Simulation summary

crystal & symmetry & case & observed & theory & volume [Å³/atom] \\
\hline
orthorhombic ZnDyCsSe₃ & Cmcm & - & volume 29.59 Å³/atom (153 K, diffraction) & r2SCAN+rVV10 & 29.5 \\
CsAu3Te2 & P-3m1 & - & - & r2SCAN & 35.8 \\
tetragonal NiMnLaGe₂ & I4̄m2 & - & - & r2SCAN & 18.4 \\
tetragonal GaBe₂BaP₃ & P4₂/mmc & - & - & r2SCAN & 18.9 \\
tetragonal YOS & I4/mmm & - & - & PBE & 18.0 \\
Rb3InTeI4 & R3m & - & - & r2SCAN & 55.2 \\
orthorhombic VCrO₄ & Pnma & - & VCrO4 (Cmcm): volume 11.38 Å³/atom (diffraction) & r2SCAN+U & 11.5 \\
rhombohedral Sc₃Li₃Te₂O₁₂ & R3 & - & - & r2SCAN+rVV10 & 10.8 \\
KOsCl6 & C2/m & - & - & r2SCAN+rVV10 & 27.5 \\
tetragonal Au₄Ho₃Sb₄ & I4̄2m & - & - & r2SCAN & 26.0 \\
trigonal ZnMg₃S₃Br₂ & P3m1 & spin polarisation off & - & r2SCAN+rVV10 & 20.9 \\
KAlTiO4 & P31c & - & - & HSE06 & 16.6 \\
CuMg2InSe4 & Pmn21 & - & - & r2SCAN & 25.5 \\
BaMgMn4As4 & I4mm & - & - & r2SCAN & 22.1 \\
orthorhombic TiI₂F₂ & Immm & spin polarisation off & - & r2SCAN+D4 & 27.4 \\
cubic Mn₂VAs & Fm3̄m & - & - & r2SCAN & 14.3 \\
Rb2PtAs2 & Cmcm & - & - & PBE & 32.1 \\
orthorhombic InLaO₃ & Pnma & - & volume 13.97 Å³/atom (295 K, diffraction) & PBE & 14.5 \\
monoclinic Er₂Te₄O₁₁ & C2/c & - & volume 14.23 Å³/atom (diffraction) & r2SCAN & 14.2 \\
hexagonal LuCsSe₂ & P6₃/mmc & - & - & r2SCAN & 31.2 \\
orthorhombic AlLiSe₂ & Pna2₁ & - & - & r2SCANh & 23.2 \\
Ba2PtPb & Cmcm & - & - & PBE & 35.6 \\
Y2Hf3Zr2O13 & P1 & - & - & PBE & 12.2 \\
triclinic Hg₅O₄Cl₂ & P1̄ & - & Hg5O4Cl2 (Ibam): volume 18.49 Å³/atom (diffraction) & r2SCAN+D4 & 19.5 \\